Crystal  Space group  Functional  Compression modulus [GPa]  experiment
BaZnF₄  Cmc2₁  PBE+D3, Reuss's bound, as under hydrostatic pressure  54  -
huntite-type GdFe₃(BO₃)₄  -  r2SCAN0  195  -
monoclinic Cu₆Sn₅  -  DFT-PBEsol  97  bulk modulus 84.4 GPa (ultrasonic pulse-echo)
scheelite-type BaWO₄  -  rev-vdW-DF2, under hydrostatic pressure  62  bulk modulus 52 GPa (scheelite, 300 K, powder x-ray diffraction under pressure)
monazite-type EuPO₄  -  B3LYP  117  bulk modulus 127 GPa (polycrystal)
rock salt BaS  Fm-3m  DFT-PBE  42  bulk modulus 55.1 GPa (powder, isothermal, pressure derivative assumed 5.5, static compression)
FeOCl  Pmmn  r2SCAN, Reuss's bound, as under hydrostatic pressure  17  bulk modulus 45 GPa (FeOCl type, 6 K, XRD equation of state)
Be4Si2O7(OH)2  Cmc21  DFT-r2SCAN  74  bulk modulus 72 GPa (bertrandite, high-pressure X-ray diffraction)
alpha-BiFeO₃  -  rev-vdW-DF2, Reuss's bound, as under hydrostatic pressure  105  bulk modulus 100 GPa (powder, synchrotron XRD in a diamond anvil cell at room temperature)
Mn₂SiO₄ olivine  -  DFT-r2SCAN  130  bulk modulus 127.88 GPa (olivine, single crystal, 298 K, isothermal, Hill average of single-crystal constants, resonance)
beta-LiGaO₂  -  r2SCAN+rVV10  98  -
sursassite Mn₂Al₃Si₃O₁₁(OH)₃  -  DFT-r2SCAN  147  -
Mo₂BC  Cmcm  DFT-HSE06  356  -
CuSe₃Br  Pmna  DFT-PBE  17  -
BaMn₂P₂  I4/mmm  PBE+D3  93  -
tetragonal CsPb₂Br₅  I4/mcm  HSEsol  15  bulk modulus 11.5 GPa (tetragonal layered, high-pressure diffraction)